Simulation summary

According to r²SCAN, AgSn2InTe4 (space group P2/m) has an a of 7.507 Å, a b-axis lattice constant of 4.394 Å, a length of lattice vector c of 7.585 Å, a D_calc of 6.832 g/cm³, an average distance from each atom to its closest neighbor of 3.054 Å and a cell angle beta (conventional cell) of 109.5 degrees. At the HSE06+D3 level, LaClAt2 (space group R3m) (under biaxial strain of +2% in the (0001) plane) shows an a of 4.961 Å, a length of lattice vector c of 22.99 Å, a D_calc of 6.042 g/cm³, an average distance from each atom to its closest neighbor of 3.218 Å, a shortest Cl–neighbor distance in the first coordination shell of 2.864 Å and a maximum first-shell bond length around chlorine of 2.864 Å. At the r2SCAN+D3(BJ) level, C7H10O5 (space group P21) (at 2 GPa) shows an a of 4.954 Å, a length of lattice vector c of 9.313 Å, a D_calc of 1.685 g/cm³, an average distance from each atom to its closest neighbor of 1.142 Å, a shortest O–neighbor distance in the first coordination shell of 0.990 Å and a maximum first-shell bond length around oxygen of 1.473 Å. According to HSE06, RbCdInI4Br2 (space group C2) (-0.75% biaxial strain in the (001) plane) has an a of 7.268 Å, a b-axis lattice constant of 13.08 Å, a length of lattice vector c of 8.172 Å, a D_calc of 4.202 g/cm³, an average distance from each atom to its closest neighbor of 2.895 Å and a shortest I–neighbor distance in the first coordination shell of 2.911 Å. According to r²SCAN, ScZrFeGe2 (space group C2/m) has an a of 10.02 Å, a b-axis lattice constant of 3.971 Å, a length of lattice vector c of 9.649 Å, a D_calc of 6.661 g/cm³, an average distance from each atom to its closest neighbor of 2.492 Å and a cell angle beta (conventional cell) of 118.8 degrees. According to PBEsol, Fe7Ni (space group Cmmm) (under biaxial strain of +2.4% in the (001) plane) has an a of 2.872 Å, a b-axis lattice constant of 4.023 Å, a length of lattice vector c of 15.43 Å, a D_calc of 8.377 g/cm³, an average distance from each atom to its closest neighbor of 2.401 Å and a shortest Ni–neighbor distance in the first coordination shell of 2.401 Å. At the r²SCAN level, Ge5SSe2Te2 (space group R-3m) (external pressure of 2 GPa) shows an a of 4.007 Å, a length of lattice vector c of 48.79 Å, a D_calc of 5.937 g/cm³, an average distance from each atom to its closest neighbor of 2.809 Å, a shortest Ge–neighbor distance in the first coordination shell of 2.724 Å and a maximum first-shell bond length around germanium of 2.917 Å. According to PBEsol, CaPdSi (space group P2_1/c) has an a of 5.818 Å, a b-axis lattice constant of 5.668 Å, a length of lattice vector c of 7.706 Å, a D_calc of 5.076 g/cm³, an average distance from each atom to its closest neighbor of 2.573 Å and a cell angle beta (conventional cell) of 116.0 degrees. According to r²SCAN, MoP2 (space group Cmc2_1) (external pressure of 6 GPa) has an a of 3.126 Å, a b-axis lattice constant of 11.11 Å, a length of lattice vector c of 4.945 Å, a D_calc of 6.110 g/cm³, an average distance from each atom to its closest neighbor of 2.249 Å and a shortest Mo–neighbor distance in the first coordination shell of 2.462 Å. Experimentally, MoP2 (Cmc21) has a = 3.13, b = 11.12 Å (single crystal, single-crystal X-ray diffraction, on the paper's own axes). At the HSE06+D3 level, C6H6N4O2 (space group P-1) (external pressure of 2 GPa) shows an a of 4.909 Å, a b-axis lattice constant of 6.882 Å, a length of lattice vector c of 9.681 Å, a D_calc of 1.816 g/cm³, an average distance from each atom to its closest neighbor of 1.150 Å and a shortest N–neighbor distance in the first coordination shell of 1.011 Å. In the lab, C6H6N4O2 (P-1) shows a = 5.025, b = 7.098, c = 10.12 Å (single crystal, 153 K, single-crystal diffraction, on the paper's own axes). According to r2SCAN+D3(BJ), TaPCl (space group Cm) (-1% biaxial strain in the (001) plane) has an a of 16.18 Å, a b-axis lattice constant of 3.289 Å, a length of lattice vector c of 6.665 Å, a D_calc of 7.315 g/cm³, an average distance from each atom to its closest neighbor of 2.414 Å and a shortest Ta–neighbor distance in the first coordination shell of 2.405 Å. According to PBEsol, CeAgCd2 (space group Fm-3m) has an a of 7.073 Å, a D_calc of 8.876 g/cm³ and an average distance from each atom to its closest neighbor of 3.063 Å. At the r²SCAN level, CaIrPb2 (space group Cmcm) (under biaxial strain of +2% in the (001) plane) shows an a of 4.471 Å, a b-axis lattice constant of 11.28 Å, a length of lattice vector c of 7.794 Å, a D_calc of 10.93 g/cm³, an average distance from each atom to its closest neighbor of 2.913 Å and a shortest Ir–neighbor distance in the first coordination shell of 2.839 Å. According to r²SCAN, Y2BiO2 (space group I4/mmm) has an a of 3.869 Å, a length of lattice vector c of 13.49 Å, a D_calc of 6.888 g/cm³, an average distance from each atom to its closest neighbor of 2.491 Å, a shortest O–neighbor distance in the first coordination shell of 2.225 Å and a maximum first-shell bond length around oxygen of 2.225 Å. Experimentally, it has a = 3.873, c = 13.264 Å (ThCr2Si2 type, polycrystal, nominal O content x = 1.6, excess interstitial O, powder XRD Rietveld). At the HSE06 level, Ba2La2Cu2Se3S3 (space group Pm) (under biaxial strain of +4.5% in the (001) plane) shows an a of 9.377 Å, a b-axis lattice constant of 4.392 Å, a length of lattice vector c of 8.861 Å, a D_calc of 4.734 g/cm³, an average distance from each atom to its closest neighbor of 2.707 Å and a shortest Cu–neighbor distance in the first coordination shell of 2.311 Å. At the r2SCAN+rVV10 level, PtTaF6 (space group C2/m) shows an a of 8.052 Å, a b-axis lattice constant of 6.049 Å, a length of lattice vector c of 4.953 Å, a D_calc of 7.073 g/cm³, an average distance from each atom to its closest neighbor of 1.948 Å and a cell angle beta (conventional cell) of 107.5 degrees. According to rev-vdW-DF2, V2Nb2S5Se3 (space group Pm) (no spin) has an a of 5.742 Å, a b-axis lattice constant of 3.312 Å, a length of lattice vector c of 11.96 Å, a D_calc of 4.998 g/cm³ and an average distance from each atom to its closest neighbor of 2.419 Å. At the HSE06 level, Na2ZrSeO6 (space group R-3) (under biaxial strain of +1% in the (0001) plane) shows an a of 5.425 Å, a length of lattice vector c of 13.09 Å, a D_calc of 4.662 g/cm³, an average distance from each atom to its closest neighbor of 1.946 Å, a shortest Zr–neighbor distance in the first coordination shell of 2.071 Å and a maximum first-shell bond length around zirconium of 2.071 Å. According to r²SCAN, YPdAu4 (space group F-43m) has an a of 7.708 Å, a D_calc of 14.26 g/cm³ and an average distance from each atom to its closest neighbor of 2.875 Å. At the r²SCAN level, monoclinic BaBiO3 (space group C2/m) shows an a of 10.65 Å, a b-axis lattice constant of 6.156 Å, a length of lattice vector c of 6.214 Å, a D_calc of 7.880 g/cm³, an average distance from each atom to its closest neighbor of 2.262 Å and a cell angle beta (conventional cell) of 125.3 degrees. In the lab, it shows a = 6.182, b = 6.136, c = 8.663 Å (monoclinic distorted perovskite, ceramic, 300 K, X-ray powder diffraction, on the paper's own axes). In the lab, BaBiO3 (orthorhombic) shows a density of 7.88 g/cm³. According to r2SCAN+D3(BJ), C10Br22 (space group P-1) has an a of 6.522 Å, a b-axis lattice constant of 6.664 Å, a length of lattice vector c of 19.92 Å, a D_calc of 3.893 g/cm³, an average distance from each atom to its closest neighbor of 1.799 Å and a shortest C–neighbor distance in the first coordination shell of 1.339 Å. At the PBEsol level, Fe5Co4Ni (space group P4/mmm) shows an a of 2.820 Å, a length of lattice vector c of 13.81 Å, a D_calc of 8.678 g/cm³ and an average distance from each atom to its closest neighbor of 2.421 Å. At the r2SCAN+D3(BJ) level, In3Ga3S2Te4 (space group Cm) shows an a of 18.64 Å, a b-axis lattice constant of 4.011 Å, a length of lattice vector c of 10.33 Å, a D_calc of 5.068 g/cm³, an average distance from each atom to its closest neighbor of 2.581 Å and a cell angle beta (conventional cell) of 106.7 degrees. According to r²SCAN, Y2Fe2CGe2 (space group C2/m) has an a of 10.65 Å, a b-axis lattice constant of 3.959 Å, a length of lattice vector c of 6.797 Å, a D_calc of 6.623 g/cm³, an average distance from each atom to its closest neighbor of 2.161 Å and a cell angle beta (conventional cell) of 128.6 degrees.